Calculated properties

LDA gives Ti3Co3RuAl (space group C2221) (remark: doubtful: it includes the strain energy of another functional's geometry) a formation energy of -0.57 eV/atom. GW (G₀W₀@r2SCAN) predicts that La3Li3Bi4 (space group #220) has a calculated smallest direct gap of 0.705 eV. PBEsol gives MnPdPtNi (space group Pmmm) (on the lattice of MnCoPtNi) a mean distance to the nearest neighbour of 2.550 Å and a mean distance from the Pd site to its 12 nearest neighbours of 2.564 Å. DD-RSH-CAM predicts that hexagonal delafossite YCuO2 (-1.2% biaxial strain in the (10-10) plane) has a calculated smallest direct gap of 4.899 eV. r²SCAN gives ScNbO4 (space group #115) a calculated band gap of 2.27 eV. In experiments on ScNbO4 (monoclinic wolframite-type, P2/c), the band gap is 4.8 eV (powder, UV-vis diffuse reflectance). r²SCAN gives Sc3Ga2Al3P8 (space group #35) (-0.8% biaxial strain in the (001) plane) a volume of 22.3 Å³/atom. r²SCAN predicts that MgSc2GeO6 (space group #146) has a formation energy of -3.09 eV/atom. rVV10 gives C8H22N2O20 (space group #2) (at 4.5 GPa) (remark: doubtful) a hole mass (harmonic mean over directions) of 2.442 m_e. r²SCAN predicts that Sr3HfTiO7 (space group #107) (+2.25% biaxial strain in the (110) plane, other dimensions held) has an energy relative to the unstrained cell of 13.98 meV/atom and a mean in-plane stress, positive in tension of 7.081 GPa. r²SCAN gives Mo2CAs (space group #25) a formation energy of -0.01 eV/atom. r²SCAN gives In7AlSb8 (space group Pmm2) a density of 6.806 g/cm³. MACE-MPA-0 (machine-learned potential) gives HgMg3STe3 (space group R3m) (remark: without LO-TO splitting) a highest zone-center phonon of 337 cm-1. PBE0-1/3 gives Mg2AuInS4 (space group #121) a calculated band gap of 3.43 eV. WC predicts that FePt2Ga (space group #139) (-2% uniaxial strain along [001]) has a magnetic moment of 0.82 μB/atom. HSE06 predicts that Li5PTe (space group #123) has an electron effective mass of 0.40 m_e. LDA gives infinite-layer SrCuO2 (-2.4% biaxial strain in the (100) plane) a calculated band gap of 0.00 eV. When unstrained SrCuO2 (phase not stated) is measured, the optical gap is 1.8 eV (charge-transfer gap). PET-OMat-S (machine-learned potential) gives Sc2IrCo (space group #123) (remark: without LO-TO splitting) a highest zone-center phonon of 278 cm-1. HSE06 gives CsAlS2 (space group C2/c) (-1.5% uniaxial strain along [010]) a calculated smallest direct gap of 4.546 eV, an energy relative to the unstrained cell of 0.435 meV/atom and a uniaxial stress, positive in tension of -0.267 GPa. HSE06 predicts that Na2SrSe2 (space group P-3m1) has a calculated smallest direct gap of 3.324 eV and a hole mass (harmonic mean over directions) of 0.704 m_e. EAM (force field) gives Ti2PtAl3 (space group #65) (remark: doubtful: it relaxed to a cell whose proportions differ from the given one's by over 8%) a volume of 16.5 Å³/atom. HSE06+D3(BJ) predicts that C8H6N2O2Te4 (space group #2) has a volume of 13.9 Å³/atom. vdW-DF-C09 gives C6H18Cr2N12 (space group #148) (+1.6% uniaxial strain along [1-100]) a magnetic moment of 0.16 μB/atom. PBEsol gives RuBC (space group #11) a density of states within about 0.4 eV of the Fermi level of 0.411 states/eV per atom. MACE-MPA-0 (machine-learned potential) predicts that Hf2Al (space group Cmcm) (remark: without LO-TO splitting) has a highest zone-center phonon of 205 cm-1. r²SCAN gives La2PtAs2 (space group #194) (-1.5% biaxial strain in the (0001) plane) a lattice constant a of 4.309 Å, a lattice constant c of 15.54 Å, a density of 8.273 g/cm³, a mean distance to the nearest neighbour of 2.846 Å, a shortest distance from La to its first shell of neighbours of 3.084 Å and a longest distance from La to its first shell of neighbours of 3.232 Å. r2SCAN+D3(BJ) predicts that TaPtSSe3 (space group #156) has a volume of 21.6 Å³/atom. PBEsol gives Be3Hg3SeTe5 (space group P3m1) a shear modulus (Hill average) of 20.61 GPa, a Young's modulus (Hill average) of 54.28 GPa, an elastic constant C11 of 70.89 GPa, an elastic constant C12 of 33.11 GPa, an elastic constant C13 of 32.66 GPa and an elastic constant C33 of 114.9 GPa. LDA gives YNi2C2 (space group Fddd) a density of states within about 0.2 eV of the Fermi level of 0.481 states/eV per atom. BLYP predicts that Ti3TaC2N2 (space group R-3m) (remark: doubtful: it includes the strain energy of another functional's geometry) has a formation energy of -1.40 eV/atom. HSE06 predicts that Ca4Ni4Cd (space group #12) has a volume of 21.3 Å³/atom. MACE-MPA-0 (machine-learned potential) gives CsScS2 (space group #194) a lowest optical phonon at the zone centre (negative if imaginary) of 49.28 cm⁻¹. r²SCAN predicts that Ta2WMo6 (space group C2/m) (+1% uniaxial strain along [001]) has a longest distance from Mo to its first shell of neighbours of 2.789 Å and a mean transverse strain of -0.298 %.